w-boron nitride, ε_biax = +0.75% in the (0001) plane
functional: non-SCC DFTB (tight binding)
CBM effective mass: 0.71 m_e

indium monotelluride in Fm-3m, at 2 GPa
functional: GGA-PBE
lattice parameter a: 6.193 Å
density: 6.779 g/cm^3
⟨d_NN⟩: 3.097 Å
shortest bond length from In to its first coordination sphere: 3.097 Å
longest In bond length in the first coordination shell: 3.097 Å
volume change: -4.412 %
measured: InTe (Fm-3m) at ambient pressure: a = 6.177 Å (298 K); InTe (I4/mcm) at ambient pressure: density = 6.29 g/cm³ (298 K)

Si3Sn in P-4m2, ε_biax = -0.8% in the (001) plane
functional: GW (G₀W₀@PBE)
computed smallest valence-to-conduction band gap at the same k-point: 0.944 eV

LaCo2GeSi in I4mm
functional: SCAN
density of states within about 0.2 eV of the Fermi energy: 0.591 states/eV per atom

HfZrN2 in Pmma, ε_biax = -3.6% in the (010) plane
functional: r²SCAN
lattice parameter a: 5.256 Å
lattice parameter b: 3.229 Å
unit-cell edge length c: 5.277 Å
density: 11.04 g/cm^3
⟨d_NN⟩: 2.195 Å
shortest bond length from Zr to its first coordination sphere: 2.197 Å

ZrVSi2 in Pmc21
functional: GGA-PBEsol
density of states within about 0.2 eV of the Fermi energy: 0.647 states/eV per atom

ScGa3O6 in P-3m1
functional: GGA-PBEsol
remark: doubtful
orientationally averaged effective hole mass (harmonic average): 0.672 m_e

Ba4AgV3O12 in Im-3m
functional: PBE+U
atomic volume: 14 Å³/atom

Bi2RuFeO6 in C2/m
functional: MACE-MPA-0 (machine-learned potential)
atomic volume: 13 Å³/atom

Ge7Si3 in R3m, uniaxial strain ε = +1.5% along [0001]
functional: GGA-PBE
computed smallest valence-to-conduction band gap at the same k-point: 0.311 eV

In2Al3NP4 in R3m, at 2 GPa
functional: GGA-PBEsol
volume change: -2.273 %

CoAuSn8 in C222, uniaxial [100] strain of -3%, laterally clamped
functional: LDA (VWN)
computed E_gap: 0.0 eV